Simulation summary

With r²SCAN, we obtain for NbTa₂TiC₄ (space group No. 99) a volume of 10.9 Å³ per atom.
Calculations on Nb₄BC₇ (space group No. 187) with HISS yield a volume of 8.8 Å³ per atom.
Calculations on MgSeO₄ (magnesium selenate) (space group No. 82) with DFT-LDA yield a volume of 17.7 Å³ per atom.
With GGA-PBEsol, we obtain for PrSF (space group No. 129) a volume of 17.3 Å³ per atom. In experiments on it, the volume is 18.13 Å³/atom (diffraction).
With PET-MAD-S 1.6 (machine-learned potential), we obtain for Zn₄Hg₈Se₆Te₃S₃ (space group No. 8) a volume of 27.7 Å³ per atom.
Calculations on Ni₂BaSi (space group No. 166) with GGA-PBEsol yield a volume of 19.1 Å³ per atom.
Calculations on Zn₂SrF₆ (space group No. 162) with GGA-PBEsol yield a volume of 14.1 Å³ per atom.
With HSE, we obtain for Na3SbO4 (space group P4122) a volume of 12.2 Å³ per atom. Measurements on Na3SbO4 (P2/c) find a volume of 12.21 Å³/atom (diffraction).
With GGA-PBEsol, we obtain for Zr2Cu2SiGeAs2 (space group P-4m2) a volume of 16.0 Å³ per atom.
Calculations on MoTiSe₄ (space group No. 8) with DFT-LDA yield a volume of 19.7 Å³ per atom.
Calculations on Sc₂S₃ (discandium trisulfide) (space group No. 70) with r²SCAN yield a volume of 21.4 Å³ per atom.
With r2SCAN+rVV10, we obtain for Ru₆Ge₂Si (space group No. 189) a volume of 13.4 Å³ per atom.